DFT results

When KNaSbNbO6 [F-43m] (-1.5% biaxial strain in the (110) plane) is calculated with DFT-PBE (remark: without LO-TO splitting), the top zone-centre optical mode is 883 1/cm.

When SrCaSn2O6 [I-42m] is calculated with DFT-PBE (remark: without LO-TO splitting), the top zone-centre optical mode is 716 1/cm.

We ran DFT-PBE on GeSi$_3$ [R3m, No. 160] (remark: without LO-TO splitting) and found that its top zone-centre optical mode is 482 1/cm. In the lab, Si0.75Ge0.25 (diamond-type random alloy, Fd-3m) shows a highest zone-centre phonon of 502 cm⁻¹ (film, 300 K, Raman scattering).

We ran SevenNet-l3i5 (machine-learned potential) on TiSnPb$_2$O$_6$ [Pmm2, No. 25] (keeping the Ba$_2$SnTiO$_6$ lattice) (remark: without LO-TO splitting) and found that its top zone-centre optical mode is 641 1/cm.